Calculated properties

CuCr2O4 (space group I41/amd), (001) surface
functional: r²SCAN
remark: may be polar
surface energy: 1.3 J/m²

monoclinic KBBr3 (space group P21/c)
functional: diffusion Monte Carlo on cohesion (with LDA's fixed nodes)
cohesive energy by diffusion Monte Carlo: 3.38 eV per atom

tetragonal Sr2Na (space group P4/nmm)
functional: r²SCAN
computed band gap: 0.0 eV

orthorhombic Lu2BaO4 (space group Pnma)
functional: r²SCAN+rVV10
energy of formation: -3.6 eV per atom

monoclinic ZnPtY2 (space group P21/m)
functional: r²SCAN
net moment: 0.0 μB per atom

tetragonal Sr2OTe (space group P4/nmm)
functional: the RPA on formation and cohesion (on r²SCAN's orbitals)
cohesive energy by the RPA: 4.45 eV per atom
formation energy by the RPA: -2.52 eV per atom

Al5Si (space group Cmmm)
functional: r²SCAN
energy of formation: 0.1 eV per atom

hexagonal GaFe3Zr2 (space group P63/mmc)
functional: r²SCAN
density: 7.65 g/cm³
energy above competing phases: 17 meV/atom
cohesive energy: 5.03 eV/atom
states at Fermi level: 0.80 per eV per atom

cubic TcRb2Cl6 (space group Fm-3m)
functional: r²SCAN+rVV10
energy of formation: -1.8 eV per atom

chalcopyrite InCuTe2
functional: HSE
computed band gap: 1.0 eV
experiment: band gap = 0.95 eV (chalcopyrite, 298 K)

rhombohedral SnMgF6 (space group R-3)
functional: r²SCAN+rVV10
density: 4.21 g/cm³
energy above competing phases: -87 meV/atom
cohesive energy: 4.54 eV/atom

V2Si4O11 (space group P-1)
functional: r²SCAN+DMFT at 600 K, paramagnetic
largest instantaneous local moment along one axis by DMFT: 2.14 μB
paramagnet's largest lasting local moment along one axis by DMFT: 1.97 μB
gap of the paramagnet by DMFT: 1.96 eV

hexagonal GaV3C2 (space group P63/mmc)
functional: r²SCAN
energy of formation: -0.6 eV per atom

rhombohedral ScGaB2O6 (space group R-3)
functional: r²SCAN
volume: 9 Å³ per atom

tetragonal SnGa4Sb2Te (space group I-42m)
functional: r²SCAN+rVV10
energy of formation: -0.2 eV per atom

TeO3 (space group R-3c)
functional: HSE
computed band gap: 3.0 eV
experiment: band gap = 3.1 eV (reanalysis of a published diffuse reflectance spectrum)

Gd2S3-type Sc2O3
functional: DD-RSH-CAM
computed band gap by DD-RSH-CAM: 4.90 eV
experiment: Sc2O3 (Ia-3): band gap = 6.0 eV (approximate)

monoclinic VBa2O4 (space group P21/c)
functional: r²SCAN+U
volume: 17 Å³ per atom

RhMn3N antiperovskite
functional: r²SCAN
shear modulus: 93 GPa
Young's modulus: 233 GPa

cubic ordered Mg0.75Zn0.25S (space group P-43m)
functional: r²SCAN
density: 2.53 g/cm³
energy above competing phases: 35 meV/atom
cohesive energy: 3.77 eV/atom

orthorhombic Co2FeY2 (space group Cmce)
functional: r²SCAN
volume: 18 Å³ per atom

orthorhombic IrCaO3 (space group Cmcm)
functional: HSE
energy of formation: -1.7 eV per atom

orthorhombic Al2Sr2SiO7 (space group Cmm2)
functional: r²SCAN
bulk modulus: 103 GPa

Zr4PbC3 (space group R-3m)
functional: r²SCAN
shear modulus: 91 GPa
Young's modulus: 229 GPa

orthorhombic BaSi2, temperature: 300, doping: 20
functional: r²SCAN
complexity factor with 10²⁰ electrons per cm³ at 300 K: 2.9
ratio of the best axis's peak power factor with electrons at 300 K to the worst axis's at that doping: 2.9
complexity factor with 10²⁰ holes per cm³ at 300 K: 1.5
ratio of the best axis's peak power factor with holes at 300 K to the worst axis's at that doping: 7.3

orthorhombic Sn5Rh3Th2 (space group Cmc21)
functional: r²SCAN
volume: 22 Å³ per atom

tetragonal Sc2Ba3S6 (space group I4/mmm)
functional: r²SCAN
density: 3.77 g/cm³
energy above competing phases: 43 meV/atom
cohesive energy: 5.24 eV/atom

Mg3HgTe4 (space group P-43m)
functional: r²SCAN+rVV10
density: 4.83 g/cm³
energy above competing phases: 10 meV/atom
cohesive energy: 2.83 eV/atom

tetragonal Pd2Ni (space group I4/mmm)
functional: r²SCAN
net moment: 0.5 μB per atom

CdSc2O4 (space group Fd-3m)
functional: r²SCAN
net moment: 0.0 μB per atom

quartz (SiO2) (space group P3221)
functional: r²SCAN+rVV10
net moment: 0.0 μB per atom

tetragonal PtLaGe (space group I41md)
functional: r²SCAN
density: 9.76 g/cm³
energy above competing phases: -69 meV/atom
cohesive energy: 5.70 eV/atom
states at Fermi level: 0.57 per eV per atom